Task: estimate the LDA result for the (110) face of V-Ni compound VNi<sub>5</sub> (space group #12) (thickness t = 12.5 Å).
Answer: density of states within about 0.2 eV of the Fermi level 1.081 states/eV per atom

Q: What does SevenNet-l3i5 (machine-learned potential) give for a neutral vacancy on the Sn sublattice (V<sub>Sn</sub>) (site 1 of 2) in Ti-In-Sn compound Ti<sub>12</sub>InSn<sub>3</sub> (space group #47) (32-atom simulation cell, with respect to the elemental phases)?
A: The formation energy is 3.32 eV.

Task: estimate the PBEsol result for vacancy-ordered double perovskite cesium tellurium chloride.
Answer: calculated band gap 2.57 eV
Experiment gives Cs2TeCl6 (Fm-3m) an optical gap of 3.15 eV (powder, 300 K, UV-vis absorption).

Q: What does vdW-DF-cx give for the (101) face of CsCuF<sub>3</sub> (cesium copper fluoride) (space group #127) (thickness t = 11.7 Å)?
A: The density of states within about 0.2 eV of the Fermi level is 0.294 states/eV per atom and the largest spin moment on one atom is 0.002 μB.